At the r2SCAN meta-GGA level, Na2CuP (space group Cmcm) shows a volume per atom of 19.4 Å^3/atom. In experiments on it, the volume is 20.05 Å³/atom (diffraction).
According to DFT-LDA, a (21-30)-oriented surface of 4H-GaAs (space group P63mc) has a surface energy per unit area of 0.80 J m-2. In the lab, GaAs (zinc-blende, F-43m) shows a surface energy of 0.86 J/m² ((110) face).
According to r2SCAN meta-GGA, Ca2Ge3O8 (space group R-3c) has a volume per atom of 11.8 Å^3/atom.
According to HSE06 hybrid DFT, Ca3Mg2Cu2As4 (space group P-3m1) has a calculated electronic band gap of 0.92 eV.
According to r2SCAN meta-GGA, NaMnW2O8 (space group P-1) has a volume per atom of 11.6 Å^3/atom.
According to r2SCAN meta-GGA, Sr2Cd(PO4)2 (space group R-3m) has a net spin moment of 0.00 μB per atom.
According to r2SCAN meta-GGA, La2MgSiO6 (space group R-3) has a crystal density of 6.40 g cm⁻³, a decomposition energy ΔE_d (compound minus competing phases) of 40 meV per atom and an E_coh of 6.56 eV/atom.
At the r2SCAN meta-GGA level, LaNiGe2 (space group Cmcm) shows a crystal density of 7.36 g cm⁻³, a decomposition energy ΔE_d (compound minus competing phases) of -47 meV per atom, an E_coh of 4.90 eV/atom and an electronic DOS g(E_F) of 0.45 per eV per atom.
At the r²SCAN+rVV10 level, MgScInS4 (space group P-4m2) shows a net spin moment of 0.00 μB per atom.
According to r²SCAN+rVV10, YGa3Te6 (space group P-31c) has a volume per atom of 40.0 Å^3/atom.
At the r2SCAN meta-GGA level, Cs4NaSnWO3F9 (space group Pm) shows a crystal density of 4.96 g cm⁻³, a decomposition energy ΔE_d (compound minus competing phases) of 14 meV per atom and an E_coh of 4.52 eV/atom.
At the r2SCAN meta-GGA level, ScHf3N (space group Pmn21) shows a crystal density of 10.57 g cm⁻³, a decomposition energy ΔE_d (compound minus competing phases) of 73 meV per atom, an E_coh of 6.39 eV/atom and an electronic DOS g(E_F) of 0.68 per eV per atom.
At the r2SCAN meta-GGA level, a (310)-oriented surface of La2Ti3O9 (space group I23) shows a surface energy per unit area of 0.93 J m-2.
At the r2SCAN meta-GGA level, a (11-20)-oriented surface of Ba3Ta2O8 (space group R-3m) shows a surface energy per unit area of 0.65 J m-2.
According to r2SCAN meta-GGA, Y3Cu5 (space group Cmcm) has a formation energy per atom of -0.24 eV/atom.
At the r2SCAN meta-GGA level, Zr3Ir2C2 (space group R-3m) shows a formation energy per atom of -0.58 eV/atom.
According to r²SCAN+rVV10, GaAsO4 (space group P-421m) has a volume per atom of 9.4 Å^3/atom. Experiment gives GaAsO4 (P3121) a volume of 13.61 Å³/atom (173 K, diffraction).
According to r2SCAN meta-GGA, Ti6Hg2PbC3 (space group P63/mmc) has a bulk modulus K of 138 GPa.
At the r2SCAN meta-GGA level, ScGa3Al2 (space group P4/mmm) shows a bulk modulus K of 82 GPa.
At the r2SCAN meta-GGA level, Cu6TaO8 (space group I422) shows a largest site-resolved magnetic moment of 0.46 μ_B, a saturation magnetic polarisation J_s of 0.00 T, a Fermi-level spin polarization magnitude of 0.00 % and an energy advantage of parallel spin alignment over the best alternative arrangement of -35 meV per magnetic atom.
At the HSEsol level, K5AgPb3I12 (space group P1) shows a volume per atom of 45.7 Å^3/atom.
According to RPA on RPBE's orbitals, for r²SCAN's lowest face, SrTiN2 (space group P4/nmm) has an E_surf (RPA) of 0.82 J m-2.
At the r2SCAN meta-GGA level, B7AsP6 (space group R3m) shows a formation energy per atom of -0.42 eV/atom.
According to r2SCAN meta-GGA, ScSi (space group Pnma) has a lowest antisite pair formation energy of 4.69 eV.
According to HSE06 hybrid DFT, PbB2O4 (space group Ama2) has a calculated direct gap E_g^dir of 5.30 eV and a calculated E_g^SOC of 4.79 eV.
At the HSE06 hybrid DFT level, LiNbSeS (space group P63mc) shows a calculated direct gap E_g^dir of 1.84 eV and a calculated E_g^SOC of 1.13 eV.
At the r2SCAN meta-GGA level, La2N3H3 (space group Pnma) shows a volume per atom of 12.0 Å^3/atom.
At the r2SCAN meta-GGA level, Tl2Ca4Te5 (space group P-3m1) shows a calculated direct gap E_g^dir of 2.03 eV.
According to r²SCAN+rVV10, SnGe5 (space group P-1) has a formation energy per atom of 0.02 eV/atom.
According to r2SCAN meta-GGA, NaCuSe (space group P4/nmm) has a net spin moment of 0.00 μB per atom.
At the r²SCAN+rVV10 level, RuP4O11 (space group P21/c) shows a volume per atom of 12.5 Å^3/atom.
At the r2SCAN meta-GGA level, Rb2CuSb (space group Cmcm) shows a net spin moment of 0.00 μB per atom.